Calculated properties

Nb5CN4 (I4/m) by DFT-PBE (remark: without LO-TO splitting) -> highest optical phonon frequency at Γ 651 cm⁻¹
ZrGa3 (I4/mmm), (100) facet, film 3.9 angstroms in thickness by DFT (LDA) (remark: doubtful) -> density of electronic states g(E) within roughly 0.2 eV on either side of the Fermi level 0.596 states/eV per atom
PtIn2 (Fm-3m), (111) facet, film 7.5 angstroms in thickness by DFT-PBE -> average nearest-neighbor distance 2.790 Å, geometric slab thickness excluding atomic radii 5.523 Å, min. internuclear distance 2.789 Å
rutile WO2, (001) facet, film 6.8 angstroms in thickness by DFT-PBE -> calculated E_gap 0.00 eV
MgCdZn2O4 (Amm2), (010) surface, 8.0 Å film by PBE+D4 (remark: doubtful: it includes the strain energy of another functional's geometry) -> surface energy σ 2.17 J/m^2
TaNb2WRu2 (P4mm), substitutional bismuth impurity at the tantalum site (BiTa), sublattice concentration 1/4 by SCAN -> density of electronic states g(E) within roughly 0.4 eV on either side of the Fermi level 0.786 states/eV per atom
Mg2Bi (Amm2), (010) facet, film 3.5 angstroms in thickness by DFT-PBEsol (remark: doubtful) -> work function φ 3.92 eV
HfGe2 (Cmcm), neutral hafnium interstitial (Hf_i), simulation box of 30 atoms by DFT-PBEsol -> density of electronic states g(E) within roughly 0.4 eV on either side of the Fermi level 0.333 states/eV per atom
Sc2In (P63/mmc), (11-20) facet, film 5.0 angstroms in thickness by DFT-PBEsol -> surface energy σ 1.23 J/m^2
ordered PtS0.5Se1.5 (P-3m1), neutral sulfur interstitial (S_i), simulation box of 36 atoms by GFN1-xTB (tight binding) -> density of electronic states g(E) within roughly 0.4 eV on either side of the Fermi level 0.344 states/eV per atom
Li3AgCl3Br (I4mm), (100) surface, 5.2 Å film by HSE06@PBE -> E_vac − E_VBM 7.51 eV
CaMgO4 (P21/c), (001) facet, film 5.2 angstroms in thickness by HSE06@PBE -> calculated E_gap 4.96 eV
KNaAl2Te4 (I422) by DFT-r2SCAN -> E_form -0.89 eV/atom
ordered InP0.75As0.25 (Cm), (010) facet, film 6.3 angstroms in thickness by DFT-r2SCAN -> average nearest-neighbor distance 2.540 Å, geometric slab thickness excluding atomic radii 4.791 Å, min. internuclear distance 2.496 Å
ordered W0.2Mo0.8 (C2/m), (100) facet, film 12.9 angstroms in thickness by DFT-PBE -> work function φ 4.16 eV
Hf2N2O (I4/mmm), (101) surface, 11.2 Å film by DFT-r2SCAN -> surface energy σ 1.19 J/m^2
SrCa5SnGeO2 (Amm2) by DFT-r2SCAN (remark: doubtful: it includes the strain energy of another functional's geometry) -> E_form -1.74 eV/atom
CoNiSnSi (P4mm) by DFT (LDA) -> a 3.217 Å, c lattice constant 5.122 Å, mass density 8.282 g/cc, average nearest-neighbor distance 2.340 Å, min. internuclear distance 2.233 Å
MoSiC2 (P63mc) by DFT-r2SCAN -> density of electronic states g(E) within roughly 0.4 eV on either side of the Fermi level 0.420 states/eV per atom
SiSeS (Pban) by PBE+D3 -> calculated maximum bandgap in the neighbourhood of the Fermi energy 1.883 eV, calculated HOMO-LUMO energy gap ΔE_HL 1.883 eV
TaGa2Al, thin (100)-oriented layer, approx. thickness 8 Å, In instead of the outermost Al by DFT-PBE -> calculated E_gap 0.00 eV
orthorhombic GeS (Pnma), 2D form, N = 2 layers by DFT (LDA) -> electron affinity (EA) 3.76 eV; vs experiment: GeS (Pnma): electron affinity = 4.11 eV (photoemission ionisation energy minus band gap)
Ta5Al2C3 (R-3m) by SCAN -> density of electronic states g(E) within roughly 0.4 eV on either side of the Fermi level 0.222 states/eV per atom
TiNbGe4 (F222), (110) surface, 6.5 Å film by DFT (LDA) -> density of electronic states g(E) within roughly 0.2 eV on either side of the Fermi level 0.526 states/eV per atom
stannite-type Cu2CoSiS4, neutral silicon vacancy defect (VSi), simulation box of 32 atoms by DFT-PBE (remark: not the ground state) -> mean outward relaxation of the nearest neighbours around the defect 0.073 Å, maximum change in position of a host atom 0.152 Å
Zr2CAl MAX phase, (10-10) facet, film 11.4 angstroms in thickness by DFT-PBE -> density of electronic states g(E) within roughly 0.2 eV on either side of the Fermi level 0.605 states/eV per atom
RuIr (P-6m2), (11-20) facet, film 6.8 angstroms in thickness by DFT-PBEsol -> density of electronic states g(E) within roughly 0.2 eV on either side of the Fermi level 1.436 states/eV per atom
Na3MnCAsO7 (P21/m) by DFT-PBEsol -> electron band mass 0.52 m_e
kagome FeGe, (10-10) facet, film 10.0 angstroms in thickness by DFT (LDA) -> magnetic moment per atom 0.78 μB per atom
ZB InP, (110) facet, film 6.2 angstroms in thickness by PET-OMAD-S (machine-learned potential) -> surface energy σ 0.73 J/m^2; vs experiment: surface energy = 0.86 J/m² (single crystal, (110) face, indentation bend fracture)
Ge2Sb2Te5 (P-1), (110) facet, film 10.1 angstroms in thickness by DFT-PBE -> electron affinity (EA) 4.38 eV
Ta5NbN6 (Cm), neutral tantalum vacancy defect (VTa) (site 4 of 4), 24-atom simulation cell, with respect to the elemental phases by PET-OMat-S (machine-learned potential) -> E_form 3.35 eV